Simulation summary

GaScAl2O6 (space group I-42m) / hybrid DFT (HSE06) / calculated band gap: 3.78 eV
ordered Ga0.5Al0.5N (space group P3m1), uniaxial strain ∥ [1-100]: +1.5%, transverse dimensions constant / HSE06@PBE / calculated band gap: 4.06 eV
LaPt5 (space group P6/mmm), uniaxial strain ∥ [1-100]: +1.6%, transverse dimensions constant / DFT (r2SCAN) / calculated band gap: 0.00 eV; vs observed: unstrained LaPt5 (CaCu5 type, P6/mmm): band gap 0 eV (a metal, no gap)
Ni5Pd3 (space group I4/mmm), ε_biax = +1% in the (001) plane / DFT-PBE / calculated band gap: 0.00 eV
TiSiC2 (space group P63mc), on the lattice of HfSiC2 / HSEsol / calculated band gap: 1.84 eV
BaCaYBiO6 (space group F-43m) / PBE0@PBE / calculated band gap: 4.38 eV
In3Cu5O4 (space group Cm) / HSE06+D3(BJ)-ATM / calculated band gap: 0.00 eV
GaAl2P3 (space group P3m1) / HSE06@PBE / calculated band gap: 2.26 eV
Zn4S3O (space group Cm) / DFT-PBEsol / calculated band gap: 0.68 eV
HfSiC2 (space group R3m) / HSE06+D3(BJ)-ATM / calculated band gap: 1.98 eV
ordered Cd0.5Hg0.5Se (space group P-4m2) / r²SCAN+rVV10 (remark: doubtful: the gap is so narrow that the bands may be crossed or inverted) / calculated band gap: 0.12 eV
W2Mo2S7Se (space group Pm) / PBE+D3(BJ) (remark: doubtful: the k-points may have missed a band edge, or a crossing of bands) / calculated band gap: 0.78 eV
SnZrS2Te2, 2D sheet, under an in-plane biaxial strain of +0.75% / WC / calculated band gap: 0.00 eV
PtNiCu2Al4 (space group Pmmm), -3% biaxial strain in the (001) plane, other dimensions held / DFT-PBE / calculated band gap: 0.00 eV
Sn3Se5S, sheet, -1% biaxial strain in its plane / hybrid DFT (HSE06) (remark: doubtful: the step to a band edge, which was taken from another method's bands, may not hold here) / calculated band gap: 1.55 eV
Pb3ZrTi2O9 (space group P4mm) / DFT (LDA) / calculated band gap: 1.45 eV
In2GaAs2Sb (space group Cm), ε_biax = +0.8% in the (100) plane / DFT-PBEsol / calculated band gap: 0.00 eV
TaNbV2O10 (space group Pm), uniaxial strain ∥ [010]: +2% / revPBE / calculated band gap: 1.40 eV
ordered Sn0.3Ge0.4Si0.3 (space group Cm) / r²SCAN+rVV10 / calculated band gap: 0.36 eV
Pb4Nb2O9 (space group P-3m1), P = 4 GPa / DFT-PBE / calculated band gap: 2.18 eV
La2TaAsO8 (space group Cm), ε_biax = -2% in the (001) plane / DFT-PBE / calculated band gap: 1.83 eV
BaCaOSe (space group P4/mmm) / HSE06@PBE / calculated band gap: 3.25 eV
NbW3CN3 (space group Cm), ε_biax = -3% in the (001) plane / DFT-PBE / calculated band gap: 0.00 eV
InTe, 2D sheet / HSE06@PBE / calculated band gap: 2.30 eV
ZnGeN2 (space group Ima2), P = 15 GPa / DFT (r2SCAN) / calculated band gap: 0.00 eV; vs observed: ZnGeN2 (beta-NaFeO2-type orthorhombic, Pna21) at ambient pressure: band gap 3.4 eV (powder, UV-vis diffuse reflectance)
Ge2BiGaSe5 (space group P3m1) / HSE03 / calculated band gap: 0.42 eV
NaLaHf2O6 (space group Amm2), lattice parameters set to NaLaPb2O6 values / vdW-DF-cx / calculated band gap: 3.57 eV
MgSiO3 (space group R3c) / HSE06@PBE / calculated band gap: 7.00 eV; vs observed: MgSiO3 (enstatite, Pbca): band gap 8.8 eV (300 K, normal-incidence specular reflectance)
Pt10HgPbSi2 (space group Pmmm) / DFT-PBEsol / calculated band gap: 0.00 eV
LaGaO3 (space group Imma), uniaxial strain ∥ [001]: -0.75% / hybrid DFT (HSE06) / calculated band gap: 4.91 eV; vs observed: unstrained LaGaO3 (Pnma): band gap 4.4 eV
HS (space group P6_3mc) / DFT (r2SCAN) / calculated band gap: 0.00 eV
HfSn (space group R-3m) / DFT (LDA) / calculated band gap: 0.00 eV